Computed values

TlRbBr3 (space group R-3, No. 148), Cs_Rb, 1 out of 6; DFT-r2SCAN; lattice parameter a 8.383 Å; lattice parameter c 19.09 Å; average bond length at the dopant site (6 nearest neighbors) 3.795 Å; ΔV/V (per-atom volumes) 0.545 %
rubidium permanganate (space group Pnma, No. 62), Tc_Mn, 1 out of 4; DFT-HSE06; lattice parameter a 9.561 Å; unit-cell parameter b 6.047 Å; lattice parameter c 7.808 Å; average bond length at the dopant site (4 nearest neighbors) 1.698 Å; ΔV/V (per-atom volumes) 2.569 %
Heusler Co2MnGe, Ru_Ge, 1 out of 8; DFT-PBEsol; lattice parameter a 5.671 Å; average bond length at the dopant site (8 nearest neighbors) 2.467 Å; ΔV/V (per-atom volumes) 0.957 %
SbAuF6 (space group Immm, No. 71); DFT-PBEsol; lattice parameter a 6.092 Å; unit-cell parameter b 6.094 Å; lattice parameter c 8.624 Å; volumetric mass density 4.489 g cm⁻³; ⟨d_NN⟩ 1.988 Å; average distance from Sb to its 6 nearest neighbors 1.932 Å
delafossite CuScO2 (space group R-3m, No. 166); DFT-PBEsol; lattice parameter a 3.207 Å; lattice parameter c 16.98 Å; vs experiment: a = 3.216, c = 17.089 Å (3-layer polytype, diffraction)
Al2FeLiO6 (space group C2/m, No. 12); DFT-HSE06 (remark: not the ground state); lattice parameter a 4.825 Å; unit-cell parameter b 8.382 Å; lattice parameter c 5.448 Å
CaMgTi2O6 (space group R3), Ga substituting for Mg, 1 in 4; DFT-r2SCAN; lattice parameter a 5.187 Å; lattice parameter c 14.21 Å; average bond length at the dopant site (6 nearest neighbors) 2.045 Å; ΔV/V (per-atom volumes) -0.323 %
Bi2STeI2, free-standing 2D crystal; DFT-r2SCAN; lattice parameter a 4.289 Å; unit-cell parameter b 7.568 Å; thickness excluding van der Waals radii 3.913 Å
La2Pd3AgP4 (space group C222), Au substituting for Pd (4-fold site), 1 in 9; DFT-r2SCAN; lattice parameter a 6.186 Å; unit-cell parameter b 6.203 Å; lattice parameter c 9.718 Å; average bond length at the dopant site (4 nearest neighbors) 2.642 Å; ΔV/V (per-atom volumes) 0.895 %
Al3GaPSb3 (space group R3m, No. 160); DFT-r2SCAN; lattice parameter a 4.250 Å; lattice parameter c 41.63 Å
stannite Cu2ZnGeS4 (space group I-42m), Pb substituting for Ge, 1 in 4; DFT-r2SCAN; lattice parameter a 5.328 Å; lattice parameter c 10.72 Å; average bond length at the dopant site (4 nearest neighbors) 2.534 Å; ΔV/V (per-atom volumes) 2.751 %
Ga4In4As3Sb5 (space group Cm, No. 8); DFT-r2SCAN; lattice parameter a 17.43 Å; unit-cell parameter b 8.723 Å; lattice parameter c 6.199 Å; β (conventional cell) 90.01 °
NbTi5O12 (space group C2/m); DFT-r2SCAN; lattice parameter a 8.841 Å; unit-cell parameter b 6.575 Å; lattice parameter c 7.188 Å
MoTiTe4 (space group P-3m1, No. 164); r2SCAN+rVV10; lattice parameter a 3.643 Å; lattice parameter c 28.07 Å
RhPt2ZnO6 (space group Cmmm), Cu substituting for Pt, 1 in 6; DFT-r2SCAN; lattice parameter a 7.102 Å; unit-cell parameter b 10.01 Å; lattice parameter c 3.103 Å; average bond length at the dopant site (6 nearest neighbors) 2.007 Å; ΔV/V (per-atom volumes) -0.674 %
Sc5GaN6 (space group P4/mmm); DFT-r2SCAN; lattice parameter a 3.170 Å; lattice parameter c 13.36 Å
MoTaZr2C4 (space group P1, No. 1), Sc_Ta, 1 out of 4; DFT-r2SCAN; lattice parameter a 3.222 Å; unit-cell parameter b 5.575 Å; lattice parameter c 5.586 Å; average bond length at the dopant site (6 nearest neighbors) 2.306 Å; ΔV/V (per-atom volumes) 0.542 %
SnGd2S5 (space group Pbam, No. 55); DFT-PBEsol; lattice parameter a 7.644 Å; unit-cell parameter b 11.25 Å; lattice parameter c 3.804 Å; vs experiment: a = 7.733, b = 11.29, c = 3.822 Å (293 K, diffraction, on the paper's own axes)
HgCd4Se2Te3 (space group Cm, No. 8), As_Te (site 2 of 3), 1 out of 9; DFT-r2SCAN; lattice parameter a 7.772 Å; unit-cell parameter b 4.491 Å; lattice parameter c 18.59 Å; average bond length at the dopant site (4 nearest neighbors) 2.576 Å; ΔV/V (per-atom volumes) -1.733 %
Nb3Si2 (space group P4/mbm, No. 127), Cd_Si, 1 out of 12; DFT-r2SCAN; lattice parameter a 6.785 Å; lattice parameter c 3.506 Å; average bond length at the dopant site (9 nearest neighbors) 2.738 Å; ΔV/V (per-atom volumes) 1.638 %
ZrFeBr6 (space group C2/m, No. 12), S_Br (site 2 of 2), 1 out of 24; rVV10; lattice parameter a 6.572 Å; unit-cell parameter b 11.39 Å; lattice parameter c 6.209 Å; average bond length at the dopant site (2 nearest neighbors) 2.331 Å; ΔV/V (per-atom volumes) -1.224 %
KMnCl3 (space group I4/mcm), S substituting for Cl (2-fold site), 1 in 24; DFT-HSE06; lattice parameter a 6.990 Å; lattice parameter c 10.22 Å; average bond length at the dopant site (2 nearest neighbors) 2.518 Å; ΔV/V (per-atom volumes) -0.745 %
Al4AgAu3Sr2 (space group P2, No. 3); DFT-r2SCAN; lattice parameter a 6.336 Å; unit-cell parameter b 10.64 Å; lattice parameter c 10.01 Å
CuNaKAs (space group P21/m, No. 11), Ag_Cu, 1 out of 8; DFT-r2SCAN; lattice parameter a 5.698 Å; unit-cell parameter b 5.428 Å; lattice parameter c 6.526 Å; average bond length at the dopant site (2 nearest neighbors) 2.505 Å; ΔV/V (per-atom volumes) 1.271 %